Simulation summary

As measured, Ni2TlS2 (I4/mmm) has a = 3.79, c = 12.77 Å (ThCr2Si2-type tetragonal, 300 K, powder XRD). With DFT-PBEsol, we obtain for Ni₂TlS₂ [I4/mmm, no. 139] a unit-cell parameter a of 3.718 angstrom, a lattice parameter c of 12.54 angstrom, a D_calc of 7.392 g/cm³ and an average distance from each atom to its closest neighbor of 2.426 angstrom.
Calculations on ZrSiC₂ [P3m1, no. 156] (+1.2% uniaxial strain along [11-20]) with DFT-r2SCAN yield a unit-cell parameter a of 3.384 angstrom, a lattice parameter c of 5.381 angstrom, a D_calc of 4.429 g/cm³, an average distance from each atom to its closest neighbor of 1.951 angstrom, a min. Si–1NN distance of 1.850 angstrom and a maximum first-shell Si–neighbour separation r_max of 2.032 angstrom.
As measured, unstrained InN (P63mc) has a = 3.533, c = 5.692 Å. As measured, unstrained InN (hexagonal, P63mc) has a density of 6.88 g/cm³ (298 K). Calculations on wurtzite InN [P6₃mc, no. 186] (+3.6% biaxial strain in the (0001) plane) with DFT-PBEsol yield a unit-cell parameter a of 3.658 angstrom, a lattice parameter c of 5.531 angstrom, a D_calc of 6.674 g/cm³, an average distance from each atom to its closest neighbor of 2.177 angstrom, a min. In–1NN distance of 2.177 angstrom and a maximum first-shell In–neighbour separation r_max of 2.193 angstrom.
Experiment gives GeTe (R3m) at ambient pressure a = 4.16, c = 10.677 Å (powder XRD). Experiment gives GeTe (rhombohedral, R3m) at ambient pressure a density of 6.19 g/cm³. With DFT-r2SCAN, we obtain for alpha-GeTe [R3m, no. 160] (at 1 GPa) a unit-cell parameter a of 4.167 angstrom, a lattice parameter c of 10.81 angstrom, a D_calc of 6.136 g/cm³, an average distance from each atom to its closest neighbor of 2.808 angstrom, a min. Te–1NN distance of 2.808 angstrom and a maximum first-shell Te–neighbour separation r_max of 3.230 angstrom.
Measurements on LiF (Fm-3m) find a = 4.02 Å and a density of 2.635 g/cm³ (cubic, 293 K). With DFT-PBEsol, we obtain for LiF [Fm3̄m, no. 225] a unit-cell parameter a of 4.003 angstrom, a D_calc of 2.687 g/cm³, an average distance from each atom to its closest neighbor of 2.001 angstrom and an average bond length from Li to its 6 closest atoms of 2.001 angstrom.
Experimentally, ScSe (Fm-3m) has a = 5.398 Å (NaCl type, 298 K). Calculations on rock-salt ScSe [Fm-3m] with DFT-PBEsol yield a unit-cell parameter a of 5.393 angstrom, a D_calc of 5.248 g/cm³, an average distance from each atom to its closest neighbor of 2.696 angstrom and an average bond length from Se to its 6 closest atoms of 2.696 angstrom.
In the lab, unstrained BN (hexagonal B12) shows a density of 2.25 g/cm³ (X-ray density). In the lab, unstrained BN (α, hexagonal, P-6m2) shows a = 2.504, c = 6.661 Å. With rev-vdW-DF2, we obtain for BN [P-6m2] (-2% biaxial strain in the (0001) plane) a unit-cell parameter a of 2.462 angstrom, a D_calc of 2.410 g/cm³, an average distance from each atom to its closest neighbor of 1.421 angstrom, a min. N–1NN distance of 1.421 angstrom, a maximum first-shell N–neighbour separation r_max of 1.421 angstrom and a strain perpendicular to the (0001) plane of -0.041 %.
As measured, Ta0.5Hf0.5C (alloy, rock salt, Fm-3m) has a density of 13.6 g/cm³ (X-ray diffraction). With DFT-PBEsol, we obtain for HfTaC₂ [P4/mmm, no. 123] a unit-cell parameter a of 3.198 angstrom, a lattice parameter c of 4.500 angstrom, a D_calc of 13.84 g/cm³ and an average distance from each atom to its closest neighbor of 2.250 angstrom.
With DFT-PBEsol, we obtain for TaWMo [I4mm] a unit-cell parameter a of 3.177 angstrom, a lattice parameter c of 9.578 angstrom, a D_calc of 15.83 g/cm³ and an average distance from each atom to its closest neighbor of 2.733 angstrom.
In the lab, unstrained TiAg (tP4, P4/nmm) shows a = 4.11 Å. With DFT-PBEsol, we obtain for B11 TiAg (-1.5% biaxial strain in the (001) plane) a unit-cell parameter a of 2.824 angstrom, a lattice parameter c of 8.221 angstrom, a D_calc of 7.887 g/cm³, an average distance from each atom to its closest neighbor of 2.792 angstrom, a min. Ag–1NN distance of 2.824 angstrom and a maximum first-shell Ag–neighbour separation r_max of 2.906 angstrom.
Calculations on AlBPSb [P3m1, no. 156] (at 9 GPa) with DFT-PBEsol yield a unit-cell parameter a of 3.644 angstrom, a lattice parameter c of 6.190 angstrom, a D_calc of 4.444 g/cm³, an average distance from each atom to its closest neighbor of 2.103 angstrom, a min. P–1NN distance of 1.944 angstrom and a maximum first-shell P–neighbour separation r_max of 1.944 angstrom.
When CsICl2 (R-3m) is measured, a = 6.33, c = 12.21 Å (F5_1) and the density is 3.86 g/cm³. Calculations on CsICl2 [R-3m] with DFT-r2SCAN yield a unit-cell parameter a of 6.341 angstrom, a lattice parameter c of 12.44 angstrom, a D_calc of 3.802 g/cm³ and an average distance from each atom to its closest neighbor of 2.833 angstrom.
With DFT-PBEsol, we obtain for AlBNP [P3m1, no. 156] (-0.5% uniaxial strain along [11-20]) a unit-cell parameter a of 3.153 angstrom, a lattice parameter c of 5.307 angstrom, a D_calc of 3.017 g/cm³, an average distance from each atom to its closest neighbor of 1.764 angstrom, a min. B–1NN distance of 1.593 angstrom and a maximum first-shell B–neighbour separation r_max of 1.593 angstrom.
In experiments on C (diamond (bort), Fd-3m) at ambient pressure, the density is 3.5 g/cm³. In experiments on C (diamond, Fd-3m) at ambient pressure, a = 3.57 Å (experimental reference value). With DFT-PBEsol, we obtain for diamond (C) (at 3 GPa) a unit-cell parameter a of 3.549 angstrom, a D_calc of 3.570 g/cm³, an average distance from each atom to its closest neighbor of 1.537 angstrom, a min. C–1NN distance of 1.537 angstrom, a maximum first-shell C–neighbour separation r_max of 1.537 angstrom and a relative volume change of -0.655 %.
Experiment gives unstrained AlN (wurtzite, P63mc) a = 3.11, c = 4.97 Å and a density of 3.26 g/cm³ (300 K). Calculations on 2H-AlN (-0.75% biaxial strain in the (0001) plane) with DFT-PBEsol yield a unit-cell parameter a of 3.090 angstrom, a lattice parameter c of 5.006 angstrom, a D_calc of 3.288 g/cm³, an average distance from each atom to its closest neighbor of 1.883 angstrom, a min. Al–1NN distance of 1.883 angstrom and a maximum first-shell Al–neighbour separation r_max of 1.901 angstrom.
Experimentally, Ge (P63/mmc) has a = 3.986, c = 6.577 Å (nanostructure, synchrotron X-ray diffraction). Experimentally, Ge (fcc, Fd-3m) has a density of 5.32 g/cm³ (293 K). With DFT-r2SCAN, we obtain for 2H-Ge a unit-cell parameter a of 3.998 angstrom, a lattice parameter c of 6.602 angstrom, a D_calc of 5.279 g/cm³ and an average distance from each atom to its closest neighbor of 2.453 angstrom.
Experiment gives Ga2O3 (C2/m) a = 4.982, c = 13.433 Å (298 K, on the paper's own axes) and a density of 5.88 g/cm³ (beta). Calculations on beta-Ga₂O₃ with DFT-r2SCAN yield a unit-cell parameter a of 12.28 angstrom, a cell length b of 3.048 angstrom, a lattice parameter c of 5.828 angstrom, a D_calc of 5.877 g/cm³, an average distance from each atom to its closest neighbor of 1.868 angstrom and a β (conventional cell) of 103.8 degrees.
In experiments on Ag (Fm-3m), a = 4.085 Å and the density is 10.5 g/cm³ (pure). With DFT-PBEsol, we obtain for face-centered cubic Ag a unit-cell parameter a of 4.053 angstrom, a D_calc of 10.77 g/cm³, an average distance from each atom to its closest neighbor of 2.866 angstrom, a min. Ag–1NN distance of 2.866 angstrom and a maximum first-shell Ag–neighbour separation r_max of 2.866 angstrom.
Calculations on ordered Mg₀.₅Zn₀.₅O [P4/mmm, no. 123] with DFT-PBEsol yield a unit-cell parameter a of 3.002 angstrom, a lattice parameter c of 4.237 angstrom, a D_calc of 5.292 g/cm³, an average distance from each atom to its closest neighbor of 2.118 angstrom, a min. Mg–1NN distance of 2.118 angstrom and a maximum first-shell Mg–neighbour separation r_max of 2.123 angstrom.
In the lab, MoIr (Pmma) shows a = 4.429, b = 2.752, c = 4.804 Å (diffraction, on the paper's own axes). Calculations on B19 MoIr [Pmma] with DFT-PBEsol yield a unit-cell parameter a of 4.409 angstrom, a cell length b of 2.745 angstrom, a lattice parameter c of 4.797 angstrom, a D_calc of 16.48 g/cm³ and an average distance from each atom to its closest neighbor of 2.701 angstrom.
As measured, Sn (white (β), I41/amd) at ambient pressure has a density of 7.28 g/cm³ (298 K). As measured, Sn (βSn, I41/amd) at ambient pressure has a = 5.831, c = 3.182 Å (in Ni-P-Sn multiphase sample, may dissolve Ni, XRD). Calculations on beta-Sn [I4₁/amd, no. 141] (at 4.5 GPa) with DFT-PBEsol yield a unit-cell parameter a of 5.699 angstrom, a lattice parameter c of 3.092 angstrom, a D_calc of 7.852 g/cm³, an average distance from each atom to its closest neighbor of 2.952 angstrom, a min. Sn–1NN distance of 2.952 angstrom and a maximum first-shell Sn–neighbour separation r_max of 3.092 angstrom.
Experiment gives PtS (P42/mmc) at ambient pressure a density of 10.1 g/cm³. Experiment gives PtS (cooperite, P42/mmc) at ambient pressure a = 3.47, c = 6.11 Å (298 K, X-ray diffraction). With DFT-PBEsol, we obtain for PtS [P42/mmc] (at 6 GPa) a unit-cell parameter a of 3.402 angstrom, a lattice parameter c of 6.073 angstrom, a D_calc of 10.73 g/cm³, an average distance from each atom to its closest neighbor of 2.280 angstrom, a min. Pt–1NN distance of 2.280 angstrom and a maximum first-shell Pt–neighbour separation r_max of 2.280 angstrom.
When ZrC (cubic, Fm-3m) at ambient pressure is measured, a = 4.696 Å (298 K). When ZrC (fcc, Fm-3m) at ambient pressure is measured, the density is 6.7 g/cm³. With DFT-PBEsol, we obtain for rock-salt ZrC (at 4 GPa) a unit-cell parameter a of 4.646 angstrom, a D_calc of 6.836 g/cm³, an average distance from each atom to its closest neighbor of 2.323 angstrom, a min. C–1NN distance of 2.323 angstrom, a maximum first-shell C–neighbour separation r_max of 2.323 angstrom and a relative volume change of -1.624 %.
With DFT-PBEsol, we obtain for TaW₃ [Cmmm, no. 65] a unit-cell parameter a of 3.178 angstrom, a cell length b of 4.507 angstrom, a lattice parameter c of 8.986 angstrom, a D_calc of 18.90 g/cm³ and an average distance from each atom to its closest neighbor of 2.726 angstrom.
In the lab, BaCl2 (Pnma) at ambient pressure shows a density of 3.92 g/cm³. In the lab, BaCl2 (fluorite, Fm-3m) at ambient pressure shows a = 7.34 Å. With DFT-PBEsol, we obtain for cubic BaCl2 [Fm-3m] (at 2 GPa) a unit-cell parameter a of 7.118 angstrom, a D_calc of 3.835 g/cm³, an average distance from each atom to its closest neighbor of 3.082 angstrom, a min. Cl–1NN distance of 3.082 angstrom, a maximum first-shell Cl–neighbour separation r_max of 3.082 angstrom and a relative volume change of -5.063 %.
As measured, unstrained PbSb2O6 (PbSb2O6 type, P-31m) has a = 5.3, c = 5.37 Å. Calculations on rosiaite-type PbSb₂O₆ (-1% biaxial strain in the (0001) plane) with DFT-PBEsol yield a unit-cell parameter a of 5.281 angstrom, a lattice parameter c of 5.429 angstrom, a D_calc of 6.923 g/cm³, an average distance from each atom to its closest neighbor of 2.063 angstrom, a min. O–1NN distance of 2.002 angstrom and a maximum first-shell O–neighbour separation r_max of 2.002 angstrom.
Measurements on BeS (F-43m) find a = 4.87 Å (ZnS type) and a density of 2.36 g/cm³ (ZnS type). With DFT-PBEsol, we obtain for zinc-blende BeS [F-43m] a unit-cell parameter a of 4.851 angstrom, a D_calc of 2.390 g/cm³, an average distance from each atom to its closest neighbor of 2.100 angstrom, a min. Be–1NN distance of 2.100 angstrom and a maximum first-shell Be–neighbour separation r_max of 2.100 angstrom.
Experimentally, unstrained CsO2 (C11, I4/mmm) has a = 6.28 Å (face-centred tetragonal cell). Experimentally, unstrained CsO2 (tetragonal, I4/mmm) has a density of 3.8 g/cm³. Calculations on tetragonal CsO2 [I4/mmm] (+1% biaxial strain in the (110) plane) with DFT-r2SCAN yield a unit-cell parameter a of 4.385 angstrom, a lattice parameter c of 7.313 angstrom, a D_calc of 3.896 g/cm³, an average distance from each atom to its closest neighbor of 1.883 angstrom, a min. O–1NN distance of 1.329 angstrom and a maximum first-shell O–neighbour separation r_max of 1.329 angstrom.
With DFT-PBEsol, we obtain for ScAlN2 [P4/mmm] a unit-cell parameter a of 3.034 angstrom, a lattice parameter c of 4.311 angstrom, a D_calc of 4.183 g/cm³, an average distance from each atom to its closest neighbor of 2.145 angstrom, a min. Al–1NN distance of 2.145 angstrom and a maximum first-shell Al–neighbour separation r_max of 2.155 angstrom.
Calculations on Ru₃Ir [P6̄m2, no. 187] with DFT-PBEsol yield a unit-cell parameter a of 2.699 angstrom, a lattice parameter c of 8.561 angstrom, a D_calc of 15.23 g/cm³ and an average distance from each atom to its closest neighbor of 2.630 angstrom.
With DFT-PBEsol, we obtain for Ru₂RhPt [P4mm, no. 99] a unit-cell parameter a of 2.683 angstrom, a lattice parameter c of 7.660 angstrom, a D_calc of 15.06 g/cm³ and an average distance from each atom to its closest neighbor of 2.647 angstrom.
With DFT-PBEsol, we obtain for HfSiC₂ [P3m1, no. 156] (-2.4% uniaxial strain along [1-100]) a unit-cell parameter a of 3.308 angstrom, a lattice parameter c of 5.374 angstrom, a D_calc of 7.412 g/cm³, an average distance from each atom to its closest neighbor of 1.935 angstrom, a min. Si–1NN distance of 1.852 angstrom and a maximum first-shell Si–neighbour separation r_max of 2.003 angstrom.